Calculated properties

crystal & symmetry & case & functional & remark & result & experiment \\
\hline
YScO$_4$ & Cm, monoclinic & (001) plane strained biaxially by -0.5% & r2SCAN & doubtful & directional harmonic mean hole mass ⟨1/m$_h$*⟩⁻¹ 1.995 m_e & - \\
InSnSb & P63mc & - & TM & - & DOS within ~0.2 eV of E$_F$ 0.387 states/eV per atom & - \\
UCoGa$_5$ & P4/mmm, tetragonal & uniaxial strain ε = +1% along [001] & PBEsol+SOC & - & DOS within ~0.2 eV of E$_F$ 0.854 states/eV per atom; strain energy E$_s$ 0.963 meV atom⁻¹; applied uniaxial stress (σ > 0 for tension) 1.728 GPa & - \\
Au$_7$Ge & Fm$\bar{3}$m, cubic & - & r2SCAN+rVV10 & - & E$_f$ 0.08 eV atom⁻¹ & - \\
Ag$_4$WO$_5$ & I4/m, tetragonal & +2% (001) biaxial strain, out-of-plane dimension fixed & HSE06 & - & theoretical band-gap energy 1.06 eV & - \\
Sr$_3$Fe$_2$PbO$_9$ & P$\bar{3}$m1, trigonal & - & PET-OMat-S (machine-learned potential) & - & min. optical phonon freq. at Γ (imag. as negative) -100.9 1/cm & - \\
YAuSi & P63/mmc & on the lattice of YCuSi & r2SCAN & - & second-order elastic constant C$_{33}$ 157.6 GPa; second-order elastic constant C$_{44}$ 75.63 GPa; ν$_H$ 0.314; polycrystalline P-wave velocity 5.251 km s⁻¹; speed of sound (shear waves, polycrystal) 2.732 km s⁻¹; elastic-constant Debye temperature T$_D$ 343.5 K & - \\
W$_3$GaC$_2$ & P6$_3$/mmc, hexagonal & (0001) plane strained biaxially by -2.4% & TASK & - & DOS within ~0.4 eV of E$_F$ 0.599 states/eV per atom & - \\
CO & Pnma & - & r2SCAN+D3(BJ) & doubtful & directional harmonic mean hole mass ⟨1/m$_h$*⟩⁻¹ 4.813 m_e & - \\
Mg$_3$Dy & Fm$\bar{3}$m, cubic & - & PBEsol & not the ground state & volume per atom 24.2 Å³/atom & volume 23.99 Å³/atom (diffraction) \\
C$_{10}$H$_{10}$Br$_2$O$_2$ & Cc, monoclinic & - & MVS & doubtful & directional harmonic mean hole mass ⟨1/m$_h$*⟩⁻¹ 4.158 m_e & - \\
WAu$_4$ & I4/m, tetragonal & uniaxial strain ε = -2% along [100] & PBEsol & - & volume per atom 16.8 Å³/atom & - \\
Ti$_2$Pt$_3$S$_3$Se$_7$ & P3m1, trigonal & - & r2SCAN+D3(BJ) & - & volume per atom 20.9 Å³/atom & - \\
Pb$_2$SnSiAs$_4$ & I$\bar{4}$, tetragonal & at the lattice parameters of Pb$_2$SnSiP$_4$ & HSE06 & - & theoretical E$_g$^dir 0.773 eV & - \\
MgPt$_2$Ni & P4/mmm, tetragonal & magnetic moments reversed on every other (100) plane & r2SCAN & doubtful & volume per atom 14.1 Å³/atom & - \\
Ge$_7$Si$_2$C$_3$ & P3m1, trigonal & - & PBEsol & - & R(589 nm) 32.96 %; index of refraction at 589 nm 3.606; extinction coefficient at 589 nm 0.548; index of refraction at 193 nm 1.477; extinction coefficient at 193 nm 2.848 & - \\
In2Al2PAs3 & Cmm2 & -1.5% biaxial strain in the (001) plane & HSE06 & - & theoretical band-gap energy 1.72 eV & - \\
Co5In2Ni & R3m & - & PBEsol & - & density ρ 9.241 g/cc; mean distance to the closest neighbouring atom 2.487 Å; a-axis lattice constant 2.735 Å; lattice parameter c 48.51 Å; average distance from the In site to its 12 nearest neighbors 2.726 Å & - \\
C$_{10}$H$_{12}$N$_2$ & P2$_1$/c, monoclinic & at p = 2 GPa & GW (G₀W₀@r2SCAN) & - & theoretical band-gap energy 6.15 eV & - \\
Ag$_7$In & Fm$\bar{3}$m, cubic & - & r2SCAN & - & density ρ 10.14 g/cc; mean distance to the closest neighbouring atom 2.931 Å; a-axis lattice constant 8.289 Å; average distance from the Ag site to its 12 nearest neighbors 2.931 Å & - \\
TiV$_4$Pt$_3$ & Cmmm, orthorhombic & - & LDA & - & theoretical band-gap energy 0.00 eV & - \\
Mn2AlPt & P4/mmm & - & LDA & not the ground state & E$_f$ -0.27 eV atom⁻¹ & - \\
NbCoNi & Cmcm, orthorhombic & - & MACE-MPA-0 (machine-learned potential) & - & polycrystalline shear modulus in the Voigt-Reuss-Hill approximation 75.92 GPa; polycrystalline Young's modulus (Hill) 204.6 GPa; ν$_H$ 0.348; polycrystalline P-wave velocity 6.059 km s⁻¹; speed of sound (shear waves, polycrystal) 2.927 km s⁻¹; elastic-constant Debye temperature T$_D$ 415.0 K & - \\
WTiSn$_2$Te$_8$ & C2/m, monoclinic & - & PBEsol & - & volume per atom 30.2 Å³/atom & - \\
LiMgFeO$_3$ & Imm2, orthorhombic & uniaxially strained by +1.5% along [001], zero transverse strain & r2SCAN & - & net magnetic moment μ 0.00 μB per atom & - \\
Sr$_2$TeBr$_2$ & R$\bar{3}$m, rhombohedral & - & SCAN+rVV10 & - & E$_f$ -2.30 eV atom⁻¹ & - \\
Sn$_2$Ge$_3$C & P3m1, trigonal & - & PBEsol & - & DOS within ~0.2 eV of E$_F$ 0.124 states/eV per atom; polycrystalline shear modulus in the Voigt-Reuss-Hill approximation 37.75 GPa; polycrystalline Young's modulus (Hill) 95.87 GPa; second-order elastic constant C$_{11}$ 118.8 GPa; second-order elastic constant C$_{12}$ 45.69 GPa; second-order elastic constant C$_{13}$ 35.96 GPa & - \\
orthorhombic dimolybdenum carbide & - & (100) plane strained biaxially by +1.5% & LDA & - & theoretical band-gap energy 0.00 eV & unstrained Mo2C (alpha-Mo2C, orthorhombic, Pbcn): band gap 0 eV (a metal, no gap) \\
Ga$_3$NBi$_2$ & P4/mmm, tetragonal & - & HSE06 & - & min. optical phonon freq. at Γ (imag. as negative) -317.9 1/cm & - \\
LaCoH$_5$ & Immm, orthorhombic & at p = 4 GPa & r2SCAN & - & maximum first-shell bond length around hydrogen 1.880 Å; relative volume variation -4.290 % & - \\
Sr$_2$GaP$_2$O$_8$F$_2$ & P2$_1$/c, monoclinic & (001) plane strained biaxially by -0.75% & r2SCAN+D3(BJ)-ATM & - & volume per atom 12.6 Å³/atom & - \\
TiMo3S2Te6 & P3m1 & - & HSE06 & doubtful: it includes the strain energy of another functional's geometry & E$_f$ -0.49 eV atom⁻¹ & - \\